TiHfPb2O6 [I4/m, #87] | PBE | volume: 13.3 Å³/atom
CuCaSi [P-62m, #189] | PBEsol (remark: without LO-TO splitting) | highest zone-center phonon: 350 cm-1
GaScN2 [P3m1, #156], +3% equibiaxial strain in (11-20) | GW (G0W0 from PBE) | computed band gap: 2.65 eV
ScSi2NbO8 [I-4m2, #119] | PBEsol | electron effective mass: 1.83 m_e
Al2NI [P-6m2, #187], constrained to the Ga2NI lattice | SCAN | computed band gap: 0.00 eV
tin telluride [R-3m, #166], constrained to the GeTe lattice | rVV10 | bulk modulus: 70 GPa [experimental value: unstrained SnTe (rock-salt, Fm-3m): bulk modulus = 42 GPa]
GeHfO4 [P321] | PBEsol | electron effective mass: 0.67 m_e
indium monosulfide, nanosheet, constrained to the InSe lattice | PBEsol | electron affinity: 5.16 eV
BAl5As6 [Pmm2, #25] | GFN1-xTB (tight binding) | bulk modulus: 76 GPa
FeNa2O3 [Cmc2_1, #36], -0.5% equibiaxial strain in (001) | PBEsol | magnetic moment: 0.00 μB/atom
BST50 [Amm2, #38] | r²SCAN | electron effective mass: 0.70 m_e
Li2N3 [C2/m, #12] | PBE+D3(BJ) | volume: 8.8 Å³/atom
Ni2PtRuGe4 [Pm, #6] | LDA | density of states within about 0.2 eV of the Fermi level: 0.357 states/eV per atom
TiMoN2 [Cc] | PBEsol | computed band gap: 0.00 eV
rutile tin dioxide [P4_2/mnm, #136], +1.2% [100]/[001] shear strain | rigid-ion Morse (force field) | lowest optical phonon at the zone centre (negative if imaginary): 171.2 cm⁻¹
Ru2CaSrO6 [Amm2, #38], -0.8% [001] uniaxial strain | MACE-MPA-0 (machine-learned potential) | energy relative to the unstrained cell: 0.359 meV/atom | uniaxial stress, positive in tension: -1.183 GPa
Zr2Hf3S10 [P-3m1, #164] | vdW-DF | computed smallest direct gap: 1.417 eV
tetragonal SrTiO3 [I4/mcm] | SCAN | computed smallest direct gap: 2.234 eV [experimental value: band gap = 3.26 eV (perovskite, single crystal, 3 K, optical absorption)]
Ga6NbTa [P4/mmm, #123] | PET-OMat-S (machine-learned potential) | lowest optical phonon at the zone centre (negative if imaginary): 83.06 cm⁻¹
chalcopyrite silver aluminum sulfide | r²SCAN (remark: doubtful: it includes the strain energy of another functional's geometry) | formation energy: -0.92 eV/atom
AgNaBr2 [P3m1, #156] | PET-MAD-S 1.6 (machine-learned potential) (remark: without LO-TO splitting) | highest zone-center phonon: 206 cm-1
ScLaSi [I4/mmm, #139], constrained to the LaScGe lattice | PBEsol | lowest optical phonon at the zone centre (negative if imaginary): 77.38 cm⁻¹
Ir3PdSiGe3 [Pm, #6] | PBE | computed band gap: 0.00 eV
NbCrTe2O10 [P4, #75] | PBEsol | volume: 12.7 Å³/atom
Mn3LiKSe6 [C2, #5], pressure: 12 GPa | r²SCAN | magnetic moment: 0.09 μB/atom
L10 FeNi, pressure: 5 GPa | PET-OMat-S (machine-learned potential) | volume: 10.9 Å³/atom [experimental value: FeNi (P4/mmm) at ambient pressure: volume = 11.49 Å³/atom (diffraction)]
tetragonal barium titanate, -1% equibiaxial strain in (001) | PBEsol | volume: 12.7 Å³/atom [experimental value: unstrained BaTiO3 (P4mm): volume = 12.85 Å³/atom (diffraction)]
TiSnBa2O6 [P4/mmm, #123], -3% equibiaxial strain in (001) | PBE | strain normal to the (001) plane: 2.261 %
MnCuP2O7 [P2_1, #4] | r²SCAN | largest spin moment on one atom: 4.500 μB
Mg2ScTa [Pmm2], -1% biaxial strain in the (001) plane | MACE-MPA-0 (machine-learned potential) | energy relative to the unstrained cell: 1.458 meV/atom | mean in-plane stress, positive in tension: -1.147 GPa
Al2YTiO6 [P-3m1, #164] | PBE | magnetic moment: 0.10 μB/atom
NaK5Se3 [P-62m, #189] | PBEsol | electron effective mass: 0.25 m_e